First-principles data

PBEsol predicts that SnSiGe2 [P3m1] has a unit-cell parameter a of 4.103 Å and a lattice constant c of 20.38 Å.
PBE gives a (101) film of PdPt (about 11 Å thick ({111} on the underlying cubic axes)) a unit-cell parameter a of 2.793 Å, a b of 4.833 Å, a mean nearest-neighbour (NN) spacing of 2.767 Å and a thickness between the outermost atoms of 9.203 Å.
r2SCAN gives Br_{S} (3-fold site) in a sheet of Bi2S3 (bismuth trisulfide) (1/18 substitution) a unit-cell parameter a of 4.071 Å, a b of 9.490 Å, a thickness between the outermost atoms of 6.138 Å, an avg. dopant–NN distance (3 neighbors) of 3.086 Å and a relative change in area per atom of 3.068 %.
PBEsol predicts that GeSb2Te4 [R-3m] has a unit-cell parameter a of 4.245 Å, a lattice constant c of 38.72 Å, a theoretical density of 6.813 g/cm3, a mean nearest-neighbour (NN) spacing of 2.980 Å and a shortest interatomic distance of 2.932 Å. Experimentally, it has a = 4.25, c = 41 Å (selected-area electron diffraction) and a density of 6.467 g/cm³ (stable, layered, calculated from lattice parameters).